Simulation summary

When AgMn3N (P-4m2, tetragonal) (biaxial ε∥ = -1%, (001) plane) is calculated with PET-OMat-S (machine-learned potential) (remark: doubtful), the atomic volume is 12.7 Å³/atom. In experiments on unstrained AgMn3N (Pm-3m), the volume is 12.99 Å³/atom (diffraction).
We ran DFT-PBEsol on GaAuS2 (P3m1, trigonal) (remark: doubtful) and found that its atomic volume is 21.6 Å³/atom.
We ran MACE-MPA-0 (machine-learned potential) on rock salt zirconium nitride and found that its atomic volume is 12.2 Å³/atom. When it is measured, the volume is 11.99 Å³/atom (diffraction).
We ran PET-OMat-S (machine-learned potential) on WHfO5 (I4mm, tetragonal) and found that its atomic volume is 19.8 Å³/atom.
We ran DFT-PBE on CrTiC2 (P4/mmm, tetragonal) and found that its atomic volume is 9.4 Å³/atom.
When Ti8C5 (R-3m, rhombohedral) (at 12 GPa) is calculated with PET-OMat-S (machine-learned potential), the atomic volume is 11.7 Å³/atom.
We ran DFT-PBE on VO (vanadium monoxide) (R-3m, rhombohedral) (uniaxially strained by +1% along [0001]) and found that its atomic volume is 9.7 Å³/atom. Experimentally, unstrained VO (Fm-3m) has a volume of 8.74 Å³/atom (diffraction).
We ran DFT (LDA) on rock salt hafnium carbide and found that its atomic volume is 12.0 Å³/atom.
We ran MACE-MPA-0 (machine-learned potential) on wurtzite cadmium selenide (uniaxially strained by +3% along [0001]) and found that its atomic volume is 30.7 Å³/atom. When unstrained CdSe (P63mc) is measured, the volume is 28.05 Å³/atom (diffraction).
When ReZnS4 (P2/m, monoclinic) is calculated with DFT-PBEsol, the atomic volume is 16.6 Å³/atom.
We ran DFT-r2SCAN on AlBaGeH (P3m1, trigonal) (uniaxially strained by -2.25% along [0001]) and found that its atomic volume is 21.3 Å³/atom. Experiment gives unstrained AlBaGeH (P3m1) a volume of 21.32 Å³/atom (300 K, diffraction).
We ran DFT-PBE on Mn6FeNi7 (P4/mmm) and found that its atomic volume is 12.3 Å³/atom.